Simulation summary

| Formula | Space group | Case | Functional | Remark | Result | expt. |
|---|---|---|---|---|---|---|
| LiNbO3-type LiTaO3 | - | [0001] axis strained uniaxially by -0.8% | PET-OMat-S (machine-learned potential) | - | volume 10.8 Å³/atom | unstrained LiTaO3 (R3c): volume 10.56 Å³/atom (diffraction) |
| AlB3N3Sb | Pmm2 | - | PBE+D3(BJ) | - | energy of formation -0.14 eV/atom | - |
| ordered NbS1.5Te0.5 | P3m1 | - | r2SCAN+rVV10 | - | density of states within about 0.2 eV of the Fermi level 0.954 states/eV per atom | - |
| Sb2OS2 | - | sheet, +4.8% uniaxial strain in its plane, at right angles to a shortest lattice vector, other dimensions held | GGA-PBEsol | - | electron affinity 3.47 eV | - |
| TaNbN2 | P-6m2 | +1% biaxial strain in the (0001) plane | PET-OMAD-S (machine-learned potential) | - | volume 10.6 Å³/atom | - |
| Ba2TlReO6 | Fm-3m | - | GGA-PBE | - | volume 17.7 Å³/atom | - |
| GaAlP2 | P3m1 | at 5 GPa | RPBE | - | volume 20.1 Å³/atom | - |
| calcite-type ScBO3 | - | at 3 GPa | GGA-PBE | - | static permittivity 14.4 | - |
| hcp Ir | - | - | PET-OMat-S (machine-learned potential) | - | bulk modulus 335 GPa | Ir (Fm-3m): bulk modulus 355 GPa |
| InAlSe3 | P63/mmc | - | GGA-PBEsol | - | density 5.226 g/cm³; mean distance to the nearest neighbour 2.553 Å; lattice constant a 4.162 Å; lattice constant c 16.05 Å; mean distance from the Se site to its first shell of neighbours 2.475 Å | - |
| ordered Sn0.5Ge0.25Si0.25 | P21/m | - | DFT-LDA | without LO-TO splitting | top optical phonon 375 cm-1 | - |
| Ga2AlInO6 | R3 | - | GGA-PBEsol | - | energy of formation -2.11 eV/atom | - |